With GGA-PBEsol, we obtain for a trigonal GeSi3C3Sn(11-20) slab (P3m1) (8.4 Å film) an electron work function of 4.67 eV.
With vdW-DF-cx, we obtain for a sheet of Pt3Se4Te2 (P3m1) (2 layers) (remark: doubtful) an electron work function of 4.87 eV.
Calculations on a (11-20) slab of HfSn (about 8 Å thick) with GGA-PBE yield an electron work function of 3.67 eV.
With LDA, we obtain for a rhombohedral Li3Al2(0001) slab (R-3m) (18.8 Å film) an electron work function of 4.08 eV.
With GGA-PBEsol, we obtain for a (001) film of VNi2 (about 8 Å thick) an electron work function of 5.00 eV.
Calculations on a (110) slab of HfCd (about 9 Å thick ({100} on the underlying cubic axes), with Li for the outermost Cd) with GGA-PBEsol yield an electron work function of 3.49 eV.
Calculations on a rock salt tin monoarsenide(001) slab (11.4 Å film) with GGA-PBEsol yield an electron work function of 4.66 eV.
With GGA-PBE, we obtain for the (110) surface of Heusler TiFe2Sn (Fm-3m) (8.4 Å film) (remark: doubtful) an electron work function of 4.34 eV.
With WC, we obtain for the (010) surface of NiP (Pbca) (3.4 Å film) an electron work function of 5.21 eV.
With GGA-PBE, we obtain for a tetragonal PtAl4(110) slab (I4/m) (13.1 Å film) an electron work function of 4.40 eV.
With GGA-PBE, we obtain for the (0001) surface of Pt3PdBi8 (R-3) (11.7 Å film) an electron work function of 4.04 eV.
With GGA-PBE, we obtain for the (001) surface of η-AuSn4 (Ccce) (6.7 Å film) an electron work function of 3.98 eV.
With LDA, we obtain for a (100) film of CoAl (about 8 Å thick (on the ordered crystal's own axes)) an electron work function of 4.55 eV.
Calculations on a hexagonal PbTi3(0001) slab (P63/mmc) (7.0 Å film) with GGA-PBE yield an electron work function of 4.17 eV.
Calculations on a monoclinic ordered Ta0.5Nb0.5P(010) slab (Cm) (5.0 Å film) with r²SCAN yield an electron work function of 4.67 eV.
Calculations on a sheet of WTe2 (Pmn21) (2 layers) with LDA (remark: doubtful: the result may have an error that comes from the set-up or the analysis) yield an electron work function of 4.66 eV. In the lab, WTe2 (Pmn21) shows a work function of 4.9 eV ((001) face, laser ARPES).